## indium monobismuthide (P63/mmc)
DFT (PBEsol) results
cell volume per atom: 30 Å3/atom
experiment: InBi (P4/nmm): volume = 29.88 Å³/atom (diffraction)

## PtCs2Cl5F (I4mm)
r2SCAN+SOC results
cell volume per atom: 30 Å3/atom

## strontium dichloride (P-62m)
DFT (PBEsol) results
cell volume per atom: 25 Å3/atom
experiment: SrCl2 (Fm-3m): volume = 28.23 Å³/atom (diffraction)

## TaCu (R-3m)
PET-MAD-S 1.6 (machine-learned potential) results
cell volume per atom: 15 Å3/atom